DFT results

Calculations on MgZn2Cl6 (C2/m) with DFT-HSE06 yield a calculated smallest direct gap of 6.076 eV.
Calculations on Li2ZnSnS4 (P-42c) with SOGGA11-X yield a calculated smallest direct gap of 5.141 eV. Experimentally, Li2ZnSnS4 (Pc) has a band gap of 2.87 eV (powder, diffuse reflectance).
With DSH, we obtain for KSeO4 (P-1) (+2.25% uniaxial strain along [100], other dimensions held) a calculated smallest direct gap of 9.160 eV.
Calculations on LiScZr2O6 (R3) with evGW@r2SCAN yield a calculated smallest direct gap of 7.226 eV.
With DFT-PBEsol, we obtain for AgZnGaSe3 (Cm) (remark: doubtful: the gap is so narrow that the bands may be crossed or inverted) a calculated smallest direct gap of 0.051 eV.
Calculations on a two-dimensional crystal of ordered W0.5Mo0.5O3 with DFT-HSE06 yield a calculated smallest direct gap of 3.831 eV and a hole mass (harmonic mean over directions) of 1.117 m_e.
Calculations on ordered Cd0.5Zn0.5S0.25Te0.75 (R3m) with DFT-HSE06 yield a calculated smallest direct gap of 0.936 eV.
With mTASK, we obtain for Nb2Ru3Sn2 (R3m) (+0.75% shear, axes [1-100] and [11-20]) a calculated smallest direct gap of 1.103 eV.
With MS1, we obtain for Ag3NbO4 (I-42m) a calculated smallest direct gap of 0.695 eV.
With DSH, we obtain for As2O3 (R3m) a calculated smallest direct gap of 6.167 eV. Experiment gives As2O3 (monoclinic, P21/c) a band gap of 4.0 eV.
Calculations on Pb3Zn4S7 (Cm) with PBE0 yield a calculated smallest direct gap of 2.658 eV.
Calculations on YTaN2O (P4mm) (at 2.5 GPa) with TASK yield a calculated smallest direct gap of 1.969 eV. Experimentally, YTaN2O (alloy, Pnma) at ambient pressure has a band gap of 2.1 eV (diffuse reflectance).
Calculations on zinc-blende GaN (F-43m) with DFT-HSE06 yield a calculated smallest direct gap of 3.057 eV and a hole mass (harmonic mean over directions) of 0.408 m_e. When GaN (F-43m) is measured, the band gap is 3.28 eV (zincblende). When GaN (hexagonal, P63mc) is measured, the hole mass is 0.8 m_e (300 K).
With HISS, we obtain for CF4 (C2/c) a calculated smallest direct gap of 13.37 eV.
With r2SCAN+D3(BJ), we obtain for CClN (I4mm) (at 4.5 GPa) a calculated smallest direct gap of 4.713 eV.
With DFT-HSE06, we obtain for Mg2Hg4Se5S (P1) a calculated smallest direct gap of 0.899 eV and a hole mass (harmonic mean over directions) of 0.233 m_e.
Calculations on GaAl3BAs5 (R3m) with DFT-HSE06 yield a calculated smallest direct gap of 1.033 eV.
Calculations on Ag2BiPO6 (C2/m) with MS2 yield a calculated smallest direct gap of 0.537 eV.
Calculations on ordered Hf0.75Zr0.25O2 (Pmmm) with DFT-PBEsol yield a calculated smallest direct gap of 3.438 eV.
Calculations on CdGeAs2 (I-42d) (using the CdGeP2 cell parameters) with DFT-HSE06 yield a calculated smallest direct gap of 1.249 eV. In the lab, unstrained CdGeAs2 (I-42d) shows a band gap of 0.57 eV.
Calculations on SrInGaO4 (Imma) (using the BaInGaO4 cell parameters) with DFT-PBEsol yield a calculated smallest direct gap of 1.594 eV.
With DFT-HSE06, we obtain for Cd5ZnSe4Te2 (P3m1) a calculated smallest direct gap of 0.855 eV.
With HSE06+D3, we obtain for rhombohedral Bi2Te3 a calculated smallest direct gap of 0.797 eV and a hole mass (harmonic mean over directions) of 0.158 m_e. Measurements on it find a smallest direct gap of 0.18 eV and a hole mass of 0.21 m_e (300 K).
Calculations on Cs8AgAuBr6 (Immm) with DFT-HSE06 yield a calculated smallest direct gap of 2.771 eV.